When Sc3CrO6 (R-3, rhombohedral) is calculated with BEEF-vdW, the Cr spin magnetic moment m_s is 2.45 μB.

When HfAu3 (Pmmn) is calculated with LAK, the average volume per atom is 18.9 A^3/atom.

We ran AM05 on lorandite (TlAsS2) and found that its calculated minimum direct band gap is 1.68 eV. Measurements on TlAsS2 (P21/c) find a band gap of 2.25 eV (lorandite, single crystal, polarized optical spectroscopy).

We ran rVV10 on Ba4Ru3O10 (Cmce, orthorhombic) and found that its orientation-averaged shear modulus G is 44.3 GPa, its tensile modulus (isotropic) is 116 GPa, its isotropic Poisson ratio ν is 0.315, its elastic modulus C11 is 172 GPa, its elastic modulus C12 is 73.5 GPa and its elastic modulus C13 is 67.4 GPa.

When Au2HfAl (Fm-3m, cubic) is calculated with AM05, the average volume per atom is 17.4 A^3/atom.

When pyrochlore yttrium dititanate (Fd-3m, cubic) is calculated with optB86b-vdW, the orientation-averaged shear modulus G is 105 GPa, the tensile modulus (isotropic) is 267 GPa, the isotropic Poisson ratio ν is 0.272, the elastic modulus C11 is 345 GPa, the elastic modulus C12 is 120 GPa and the elastic modulus C13 is 120 GPa. Experimentally, it has a C11 of 329.5 GPa (single crystal, resonant ultrasound spectroscopy).

When cerium(III) oxide (P-3m1, trigonal) is calculated with DFT (PBE), the unit-cell parameter a is 3.836 angstrom and the unit cell dimension c is 6.079 angstrom. When Ce2O3 (P-3m1) is measured, a = 3.88, c = 6.06 Å (D5_2 type, trigonal).

We ran r²SCAN+D4 on ZrI3 (Pmmn) and found that its unit-cell parameter a is 6.661 angstrom, its unit-cell parameter b is 12.857 angstrom and its unit cell dimension c is 7.431 angstrom. When it is measured, a = 6.679, b = 12.594, c = 7.292 Å (293 K, diffraction, on the paper's own axes).

We ran HSE06 hybrid DFT on Cs2Ag2TiS4 (P42/mcm, tetragonal) and found that its unit-cell parameter a is 6.101 angstrom and its unit cell dimension c is 13.899 angstrom. In experiments on it, a = 6.024, c = 13.566 Å (153 K, X-ray diffraction).

We ran DFT (PBE) on Gd5Si3 (P63/mcm, hexagonal) and found that its E_form is -0.67 eV atom⁻¹.

When ScSI (Pmmn, orthorhombic) is calculated with HSE06+D3 (remark: it relaxed far from the starting structure), the average volume per atom is 27.8 A^3/atom.

We ran vdW-DF3-opt2 on zircon-type terbium vanadate and found that its orientation-averaged shear modulus G is 50.7 GPa, its tensile modulus (isotropic) is 135 GPa, its isotropic Poisson ratio ν is 0.337, its elastic modulus C11 is 255 GPa, its elastic modulus C12 is 49.0 GPa and its elastic modulus C13 is 85.1 GPa. Experiment gives TbVO4 (I41/amd) a C11 of 240 GPa and a C12 of 55 GPa.